Computed values

crystal & space group & system & functional & remark & result & expt. \\
\hline
ordered CdS$_{0.5}$Se$_{0.5}$ & P$\bar{4}$m2 & on the lattice of Hg2SSe & revPBE & without LO-TO splitting & highest-frequency Γ mode without LO–TO splitting 218 cm^-1 & - \\
Co$_2$P & Fm$\bar{3}$m & on the lattice of Ir2P & DFT (PBEsol) & - & mean nearest-neighbour distance 2.399 Å; average of the 4 shortest interatomic distances from the Co site 2.399 Å & - \\
Ge$_2$Ni$_3$PdSi$_2$ & Pm & - & DFT (PBE) & - & volume per atom 14 Å^3/atom & - \\
AsLiSe$_2$ & P4/mmm & - & DFT (r2SCAN) & - & computed band gap 0.0 eV & AsLiSe2 (Cc): band gap 1.11 eV (powder) \\
AgGeAs & P42/mmc & - & PET-OMAD-S (machine-learned potential) & - & compression modulus 67 GPa & - \\
ordered Na$_{0.4}$Li$_{0.6}$F & I4/mmm & +3% biaxial strain in the (001) plane & DFT (PBE) & doubtful & hole effective mass (harmonic mean over directions) 3.768 mₑ & - \\
CaO$_4$Zn$_3$ & Amm2 & - & DFT-LDA & - & effective mass of electrons 0.24 mₑ & - \\
CSi & P3m1 & +1.5% biaxial strain in the (0001) plane, other dimensions held & DFT (PBE) & - & static dielectric constant κ 11 & CSi (4H, P63mc): static permittivity 10 (298 K, undoped) \\
NaAsF6 & Fm-3m & - & DFT (PBEsol) & doubtful & effective mass of electrons 0.92 mₑ & - \\
AlH3 & R-3c & -1.6% biaxial strain in the (0001) plane & DFT (r2SCAN) & - & computed band gap 3.2 eV & unstrained AlH3 (R-3c): optical gap 3.72 eV (powder, UV-vis diffuse reflectance absorption edge) \\
Ge$_2$SiTa & P3m1 & - & DFT (PBE) & - & average DOS within approximately ±0.4 eV of the Fermi level 0.646 states/eV per atom & - \\
InAl2PAs2 & Imm2 & - & DFT (PBE) & - & E$_f$ -0.4 eV atom⁻¹ & - \\
Li$_8$O$_6$V & R$\bar{3}$ & - & DFT (PBE) & - & volume per atom 8 Å^3/atom & - \\
GaIn$_5$P$_6$ & P$\bar{4}$m2 & - & PET-MAD-S 1.6+D3(BJ) (machine-learned potential) & without LO-TO splitting & highest-frequency Γ mode without LO–TO splitting 356 cm^-1 & - \\
Al4Sb3P & P-43m & - & optB88-vdW & - & E$_f$ -0.4 eV atom⁻¹ & - \\
CdPSe$_3$ & - & ultrathin sheet, +2% biaxial strain in its plane & DFT (PBEsol) & - & minimum optical phonon frequency ω$_{min}$ at the Γ point (imaginary modes negative) 11.43 cm^-1 & - \\